DFT results

Calculations on As$_{2}$BIn [R3m, no. 160] with PBEsol yield a computed band-gap energy of 0.0 eV.
Calculations on InPo$_{2}$Sc [P-3m1, no. 164] with PBEsol yield a computed band-gap energy of 0.0 eV.
Calculations on AlGaN$_{2}$ [P3m1, no. 156] (uniaxial [0001] strain of -1.2%) with GW (G0W0@PBE) yield a computed band-gap energy of 4.4 eV.
As measured, BiNbO4 (phase not stated) has a band gap of 3.5 eV. With LAK, we obtain for BiNbO4 [Cmc21] a computed band-gap energy of 2.9 eV.
With CAM-B3LYP, we obtain for Cl$_{2}$HgNO$_{3}$Tl [P6$_{3}$/mmc, no. 194] a computed band-gap energy of 7.5 eV.
With PBEsol, we obtain for Au3B2 [Imma] (on the lattice of Ir3B2) a computed band-gap energy of 0.0 eV.
With HSE06, we obtain for O$_{4}$TaTi [P2$_{1}$/c, no. 14] a computed band-gap energy of 1.8 eV.
Calculations on O$_{4}$SiSn [F-43m, no. 216] with HSE12s yield a computed band-gap energy of 5.4 eV.
Calculations on NpBr4 [I41/amd] (+2.25% biaxial strain in the (100) plane) with optB86b-vdW+U+SOC yield a computed band-gap energy of 0.6 eV.
With r²SCAN, we obtain for Hf3Te2Se [R32] a computed band-gap energy of 0.0 eV.
With PBEsol, we obtain for BaSc2Se4O12 [P-1] a computed band-gap energy of 4.0 eV.
With HSE06, we obtain for B$_{3}$RbS$_{5}$ [P1, no. 1] (using the KB$_{3}$S$_{5}$ cell parameters) a computed band-gap energy of 3.6 eV.
Calculations on Al$_{2}$Ga$_{6}$N$_{5}$Sb$_{3}$ [R3m, no. 160] with HSE06 yield a computed band-gap energy of 0.0 eV.
Calculations on O$_{8}$Pb$_{5}$Sn$_{3}$ [Cm, no. 8] with HSE06 yield a computed band-gap energy of 2.5 eV.
When Cu2ZnGeS4 (I-42m) is measured, the band gap is 2.25 eV (stannite, 300 K, direct). Calculations on stannite copper zinc germanium sulfide [I-42m, no. 121] with HSE06 yield a computed band-gap energy of 1.7 eV.
With HSE06, we obtain for La$_{2}$O$_{6}$PbSr [R-3, no. 148] a computed band-gap energy of 4.0 eV.
Calculations on CdMg$_{2}$S$_{2}$Te [Cmc2$_{1}$, no. 36] with r²SCAN yield a computed band-gap energy of 2.8 eV.
With optB88-vdW, we obtain for Co$_{2}$CuZr$_{3}$ [Cmmm, no. 65] a computed band-gap energy of 0.0 eV.
With PBEsol, we obtain for Nb4Mn3Fe [Pmmm] (+1.6% biaxial strain in the (010) plane, other dimensions held) a computed band-gap energy of 0.0 eV.
With HSE06, we obtain for Zr6ZnBi2 [P-62m] a computed band-gap energy of 0.0 eV.
Calculations on Ga$_{2}$Pt$_{4}$ScTa [P-6m2, no. 187] with HSE12s+SOC yield a computed band-gap energy of 0.0 eV.
With HSE12, we obtain for CoLiPbZr [P4$_{2}$/mmc, no. 131] a computed band-gap energy of 0.0 eV.
With PBE0, we obtain for Ag$_{2}$O$_{4}$PbSi [I-4, no. 82] (at 4 GPa) a computed band-gap energy of 3.3 eV.
Calculations on Al$_{7}$As$_{7}$BiIn [Cm, no. 8] with HSE06 yield a computed band-gap energy of 1.4 eV.
Calculations on AgCdGaSeTe$_{2}$ [Cc, no. 9] (+3% (100) biaxial strain, out-of-plane dimension fixed) with HSE06 yield a computed band-gap energy of 0.8 eV.
With HSE06, we obtain for Lu2Zn3Si [Fmmm] a computed band-gap energy of 0.0 eV.
With PBEsol+DMFT, we obtain for Fe$_{6}$Ge$_{6}$Ni [Immm, no. 71] a computed band-gap energy of 0.0 eV.
With mBJ, we obtain for Li2Ba2AsBi [P-6m2] a computed band-gap energy of 1.2 eV.
Calculations on GeLa$_{4}$P$_{2}$Se [Imma, no. 74] with HSE06 yield a computed band-gap energy of 0.0 eV.
As measured, unstrained LuB2C2 (phase not stated) has a band gap of 0 eV (a metal, no gap). With WC, we obtain for LuB2C2 [P4/mbm] (+1.5% shear strain between [110] and [001]) a computed band-gap energy of 0.0 eV.
Measurements on unstrained AgCrP2S6 (P2/c) find an optical gap of 1.32 eV (300 K, absorption onset from transmission and reflection). Calculations on AgCrP$_{2}$S$_{6}$ (silver chromium thiophosphate) [P2/c, no. 13] (uniaxial [001] strain of +1.2%) with HSE06 (remark: not the ground state; doubtful: the step to a band edge, which was taken from another method's bands, may not hold here) yield a computed band-gap energy of 2.1 eV.
With MS2, we obtain for MgZnS2 [Pmc21] (-3.6% uniaxial strain along [010]) a computed band-gap energy of 3.0 eV.